Simulation summary

- SnSe5 (C2/m), Al substituting for Sn, 1 in 6: HSE06+D3(BJ) calculated widest band gap in the vicinity of the Fermi level 0.822 eV, calculated gap between the highest occupied and lowest unoccupied levels 0.000 eV
- beta′-MoO3, point defect Se_Mo (site 2 of 2), 1 in 8: HSE06 hybrid DFT (remark: doubtful: the cell isn't fully relaxed) calculated widest band gap in the vicinity of the Fermi level 3.016 eV, calculated gap between the highest occupied and lowest unoccupied levels 3.016 eV [experiment: undoped MoO3 (orthorhombic alpha-MoO3, Pnma): band gap 3.2 eV]
- w-BN (P63mc): BLYP calculated widest band gap in the vicinity of the Fermi level 5.628 eV, calculated gap between the highest occupied and lowest unoccupied levels 5.628 eV [experiment: BN (hexagonal, P63/mmc): band gap 5.95 eV (single crystal, direct, estimated from experiment)]
- monoclinic AcAlS3 (C2/m), point defect Te_S (next to 2 Al), 1 in 18: HSE06 hybrid DFT calculated widest band gap in the vicinity of the Fermi level 2.591 eV, calculated gap between the highest occupied and lowest unoccupied levels 2.591 eV
- Mg2MnI6, sheet: HISS calculated widest band gap in the vicinity of the Fermi level 4.646 eV, calculated gap between the highest occupied and lowest unoccupied levels 4.646 eV, largest local magnetic moment (spin contribution) 4.744 μ_B
- Al6N2P3As (Cm): SCAN+rVV10 calculated widest band gap in the vicinity of the Fermi level 1.004 eV, calculated gap between the highest occupied and lowest unoccupied levels 1.004 eV
- hexagonal NaIBr2 (P63/mmc): GGA-PBEsol calculated widest band gap in the vicinity of the Fermi level 1.185 eV, calculated gap between the highest occupied and lowest unoccupied levels 1.185 eV
- SrTa2O6 (Pnma), In substituting for Sr, 1 in 4: HSE06 hybrid DFT calculated widest band gap in the vicinity of the Fermi level 2.418 eV, calculated gap between the highest occupied and lowest unoccupied levels 0.792 eV [experiment: undoped SrTa2O6 (Pnma): band gap 4.4 eV (powder, diffuse-reflection absorption spectroscopy)]
- orthorhombic ordered GaAs0.125Sb0.875 (Amm2), neutral point defect V_Ga (site 2 of 5), 32-atom cell: r²SCAN+D3(BJ)-ATM calculated widest band gap in the vicinity of the Fermi level 0.268 eV, calculated gap between the highest occupied and lowest unoccupied levels 0.000 eV
- rhombohedral ordered Rb0.5K0.5SrI3 (R3): r2SCAN meta-GGA calculated widest band gap in the vicinity of the Fermi level 4.678 eV, calculated gap between the highest occupied and lowest unoccupied levels 4.678 eV
- KMgCuS2 (P2/c), neutral Cu-on-Mg antisite, 40-atom cell: DFT-LDA calculated widest band gap in the vicinity of the Fermi level 1.941 eV, calculated gap between the highest occupied and lowest unoccupied levels 0.077 eV
- Cd6HgS5Se2 (R3m), neutral S vacancy (site 3 of 5), 42-atom cell: revPBE0 calculated widest band gap in the vicinity of the Fermi level 1.869 eV, calculated gap between the highest occupied and lowest unoccupied levels 1.869 eV
- orthorhombic ordered In0.25Ga0.75As0.5Sb0.5 (Cmm2), neutral point defect As_Sb, 32-atom cell: HSE06 hybrid DFT calculated widest band gap in the vicinity of the Fermi level 0.278 eV, calculated gap between the highest occupied and lowest unoccupied levels 0.278 eV
- monoclinic MgPb4S4Se (Cm): MN15 calculated widest band gap in the vicinity of the Fermi level 2.109 eV, calculated gap between the highest occupied and lowest unoccupied levels 2.109 eV
- triclinic KTiPSe5 (P-1): HISS calculated widest band gap in the vicinity of the Fermi level 2.134 eV, calculated gap between the highest occupied and lowest unoccupied levels 2.134 eV
- SiN2 (Pa-3), Cr substituting for Si, 1 in 16: HSE06 hybrid DFT calculated widest band gap in the vicinity of the Fermi level 1.419 eV, calculated gap between the highest occupied and lowest unoccupied levels 1.419 eV, total magnetic moment per cell 2 μ_B, largest local magnetic moment (spin contribution) 1.903 μ_B
- trigonal CsFeGaF6 (P312), neutral point defect O_i, 27-atom cell: r2SCAN meta-GGA (remark: doubtful) calculated widest band gap in the vicinity of the Fermi level 1.794 eV
- CsB2TaO6 (Pmn21), Ga substituting for B, 12.5% Ga: rMS-RPBEl calculated widest band gap in the vicinity of the Fermi level 4.190 eV, calculated gap between the highest occupied and lowest unoccupied levels 4.190 eV
- stillwellite-type LaBSiO5 (P31), neutral point defect Si_i, 24-atom cell: HSE06 hybrid DFT calculated widest band gap in the vicinity of the Fermi level 3.541 eV, calculated gap between the highest occupied and lowest unoccupied levels 3.541 eV
- rock salt ScN, point defect Rh_Sc, 1 in 27: optPBE-vdW calculated widest band gap in the vicinity of the Fermi level 0.416 eV, calculated gap between the highest occupied and lowest unoccupied levels 0.416 eV [experiment: undoped ScN (Fm-3m): band gap 0.9 eV]
- rhombohedral ZnMn2SnO6 (R3), neutral point defect Mn_Sn, 40-atom cell: HSE06 hybrid DFT (remark: doubtful) calculated widest band gap in the vicinity of the Fermi level 1.318 eV
- monoclinic CaYAgS3 (C2/m), point defect Se_S (next to 4 Ag and 2 Y), 1 in 18: SOGGA (remark: doubtful: this method may have relaxed the cell to another structure than the given one) calculated widest band gap in the vicinity of the Fermi level 0.468 eV, calculated gap between the highest occupied and lowest unoccupied levels 0.468 eV
- tetragonal Cs2AgAuCl2Br4 (I4/mmm), point defect I_Cl, 1 in 8: HSE06 hybrid DFT calculated widest band gap in the vicinity of the Fermi level 1.695 eV, calculated gap between the highest occupied and lowest unoccupied levels 1.146 eV
- monoclinic ordered Ga0.75Al0.25BN2 (Cm), neutral point defect V_N (site 5 of 6), 32-atom cell: HSE06 hybrid DFT calculated widest band gap in the vicinity of the Fermi level 1.790 eV, calculated gap between the highest occupied and lowest unoccupied levels 0.888 eV, total magnetic moment per cell 1 μ_B, largest local magnetic moment (spin contribution) 0.073 μ_B
- monoclinic ordered Cs1.5Rb0.5AgBi (Pm), point defect K_Cs (site 1 of 3), 16.7% K: HSE06 hybrid DFT calculated widest band gap in the vicinity of the Fermi level 1.228 eV, calculated gap between the highest occupied and lowest unoccupied levels 1.228 eV
- tetragonal CaPb4S5 (I4/m), point defect Ga_Pb, 1 in 12: HSE06 hybrid DFT calculated widest band gap in the vicinity of the Fermi level 0.881 eV, calculated gap between the highest occupied and lowest unoccupied levels 0.000 eV
- orthorhombic SiO2 (Cmc21): r2SCAN meta-GGA calculated widest band gap in the vicinity of the Fermi level 6.221 eV, calculated gap between the highest occupied and lowest unoccupied levels 6.221 eV [experiment: SiO2 (quartz, P3121): band gap 9.0 eV (approximate)]
- orthorhombic GaAlBN3 (Cmc21), neutral point defect Al_B, 24-atom cell: HSE06 hybrid DFT calculated widest band gap in the vicinity of the Fermi level 5.032 eV, calculated gap between the highest occupied and lowest unoccupied levels 5.032 eV
- monoclinic HfGe3O8 (P2/m): HSE06 hybrid DFT calculated widest band gap in the vicinity of the Fermi level 3.435 eV, calculated gap between the highest occupied and lowest unoccupied levels 3.435 eV
- monoclinic LuTaO4 (P2/c), point defect Ir_Lu, 1 in 4: CAM-B3LYP calculated widest band gap in the vicinity of the Fermi level 6.717 eV, calculated gap between the highest occupied and lowest unoccupied levels 6.717 eV
- Ag2PbSnCl6 (R3), Zn substituting for Ag (site 2 of 2), 12.5% Zn: HSE06 hybrid DFT calculated widest band gap in the vicinity of the Fermi level 3.851 eV, calculated gap between the highest occupied and lowest unoccupied levels 0.000 eV
- orthorhombic SrCO3 (Imm2): DFT-LDA calculated widest band gap in the vicinity of the Fermi level 4.253 eV, calculated gap between the highest occupied and lowest unoccupied levels 4.253 eV